Zr2Ge (I4/mcm); v2-sregTM; density of states within about 0.2 eV of the Fermi level 0.479 states/eV per atom
LiS₈ (P1̄), under an applied pressure of 3 GPa; SCAN+rVV10; volume 18.9 Å³ per atom
HfNbV2C4 (Cmmm); PET-MAD-S 1.6 (machine-learned potential) (remark: without LO-TO splitting); highest zone-center phonon 783 cm⁻¹
Sr₂NF (R3̄m); LDA (remark: doubtful); electron effective mass 0.56 electron masses
ScInS₃ (R3c); r2SCAN; lowest optical phonon at the zone centre (negative if imaginary) 79.85 cm⁻¹; mean electronic relative permittivity 7.672; long-wavelength refractive index (mean over directions) 2.770; birefringence (extraordinary less ordinary index) -0.020
La₄Pt₂Cu₃Ag₃ (Fmm2); PET-OMat-S (machine-learned potential); formation energy -0.50 eV per atom
BaMn₂P₂ (P3̄m1); HSE06 (remark: doubtful: it relaxed to a cell whose proportions differ from the given one's by over 8%); largest spin moment on one atom 4.545 μB; vs lab value: BaMn2P2 (ThCr2Si2-type tetragonal, I4/mmm): ordered moment 4.2 μB (powder, for Mn, neutron diffraction)
Li₂Zn₂PSb (R3m); HSE06; volume 18.5 Å³ per atom
Zr3Au2In (P4/mmm); PBEsol; bulk modulus 127 GPa
Si (Ia-3), at 2 GPa; PET-OMAD-S (machine-learned potential); longitudinal speed of sound in a polycrystal 7.139 km/s; transverse speed of sound in a polycrystal 3.403 km/s; elastic Debye temperature 438.4 K; vs lab value: Si (Ia-3) at ambient pressure: Debye temperature 517 K (polycrystal, calorimetric, low-temperature heat capacity); Si (cubic, Fd-3m) at ambient pressure: longitudinal speed of sound 8.98 km/s (0 K); Si (diamond, Fd-3m) at ambient pressure: transverse speed of sound 5845 m/s (298 K)
LaCo₂B₂ (I4/mmm); HSE06; volume 13.0 Å³ per atom
Sc3AlN4 (I4/mmm), at 5 GPa; LAK; theoretical band gap 0.98 eV